DFT results

Cd<sub>4</sub>SeTe<sub>3</sub> (#160), at 2 GPa
functional: PBEsol
calculated minimum vertical band gap: 0.473 eV

GeSiO<sub>4</sub> (#65), +2% uniaxial strain along [001]
functional: PBEsol
calculated minimum vertical band gap: 2.697 eV

Si2N2O (Cmc21), +2.4% biaxial strain in the (001) plane
functional: r2SCAN
calculated minimum vertical band gap: 5.090 eV

La<sub>2</sub>NCl<sub>3</sub> (#72), +1% biaxial strain in the (001) plane, other dimensions held
functional: PBE
calculated minimum vertical band gap: 3.425 eV

In<sub>2</sub>Ga<sub>3</sub>N<sub>5</sub> (#160)
functional: mBJ
calculated minimum vertical band gap: 1.257 eV
experiment: In2Ga3N5 (alloy, P63mc): band gap = 2.05 eV (film, optical transmission)

AlN, -1.2% uniaxial strain along [0001]
functional: PBE+D3(BJ)
calculated minimum vertical band gap: 4.291 eV
experiment: unstrained AlN (adamantine, P63mc): band gap = 6.2 eV (300 K)

InP, -1% biaxial strain in the (001) plane
functional: GW (G₀W₀@LDA)
calculated minimum vertical band gap: 1.017 eV
experiment: unstrained InP (F-43m): band gap = 1.34 eV (298 K)

BaCd<sub>2</sub>P<sub>2</sub> (#164)
functional: HSE06@PBE
calculated minimum vertical band gap: 1.335 eV
experiment: band gap = 1.46 eV (powder, photoluminescence)

MgZn<sub>3</sub>O<sub>4</sub> (#8), +1.2% biaxial strain in the (100) plane
functional: HSE06@PBE
calculated minimum vertical band gap: 3.126 eV
experiment: Mg0.25Zn0.75O (alloy, wurtzite, P63mc): band gap = 3.8 eV (film, 300 K, optical absorption)

K<sub>2</sub>TiF<sub>6</sub> (#164), +3% shear strain between [11-20] and [1-100]
functional: HSEsol
calculated minimum vertical band gap: 7.108 eV

InGa2P3 (Imm2), +2% biaxial strain in the (001) plane, other dimensions held
functional: HSE06@PBE
calculated minimum vertical band gap: 1.799 eV

rock-salt ZnO (Fm-3m)
functional: PBEsol
calculated minimum vertical band gap: 2.320 eV
experiment: ZnO (P63mc): band gap = 3.4 eV

Mg2ZrTiO6 (Fm-3m)
functional: HSE06
calculated minimum vertical band gap: 2.523 eV

HfZr<sub>2</sub>O<sub>6</sub> (#5), on the lattice of HfTi2O6
functional: r2SCAN
calculated minimum vertical band gap: 5.367 eV

Sc<sub>2</sub>In<sub>2</sub>AlN<sub>5</sub> (#160), -2.25% uniaxial strain along [0001], other dimensions held
functional: LAK
calculated minimum vertical band gap: 2.383 eV

Ge<sub>3</sub>Si<sub>3</sub>N<sub>8</sub> (#146)
functional: GLLB-SC
calculated minimum vertical band gap: 4.600 eV

Mg<sub>3</sub>HgSTe<sub>3</sub> (#25), +0.5% uniaxial strain along [100]
functional: PBE
calculated minimum vertical band gap: 1.170 eV

marcasite FeS<sub>2</sub>, +2% biaxial strain in the (001) plane, other dimensions held
functional: GW (G₀W₀@PBE)
calculated minimum vertical band gap: 0.963 eV

ZrOSe (#216)
functional: LDA
calculated minimum vertical band gap: 1.197 eV

GeSi<sub>5</sub> (#12)
functional: HSE06@PBE
calculated minimum vertical band gap: 1.051 eV

NaCl, +2% uniaxial strain along [001]
functional: HSE06@PBE
calculated minimum vertical band gap: 6.426 eV
experiment: unstrained NaCl (Fm-3m): optical gap = 7.9 eV (lowest absorption peak)

Sc<sub>2</sub>PbS<sub>4</sub> (#62)
functional: HSE06
calculated minimum vertical band gap: 2.713 eV

GaPO<sub>4</sub> (#82)
functional: PBEsol
calculated minimum vertical band gap: 5.026 eV
experiment: GaPO4 (P3121): band gap = 7.1 eV

InGaO<sub>3</sub> (#12)
functional: mBJ
calculated minimum vertical band gap: 3.514 eV
experiment: band gap = 3.3 eV (β-Ga2O3 type, approximate)

In<sub>5</sub>AlP<sub>6</sub> (#8), +3% uniaxial strain along [001]
functional: PBEsol
calculated minimum vertical band gap: 0.770 eV

InGa3Al2N6 (P-4m2), -1.5% biaxial strain in the (001) plane
functional: revPBE+D3
calculated minimum vertical band gap: 1.440 eV

Ga<sub>2</sub>ScAlO<sub>6</sub> (#1)
functional: PBE0+D3(BJ)-ATM
calculated minimum vertical band gap: 5.824 eV

ScAlO3 (R-3c)
functional: HSE06
calculated minimum vertical band gap: 5.782 eV

WN2 (P-6m2), +2% uniaxial strain along [1-100], other dimensions held
functional: PBEsol
calculated minimum vertical band gap: 1.426 eV

GeSi2 (I-4m2)
functional: PBE
calculated minimum vertical band gap: 0.614 eV

HfZr<sub>3</sub>O<sub>8</sub> (#115), -0.8% uniaxial strain along [001]
functional: HSE06@PBE
calculated minimum vertical band gap: 6.139 eV

In<sub>5</sub>Al<sub>3</sub>P<sub>7</sub>As (#8), +3% biaxial strain in the (001) plane, other dimensions held
functional: PBEsol
calculated minimum vertical band gap: 0.884 eV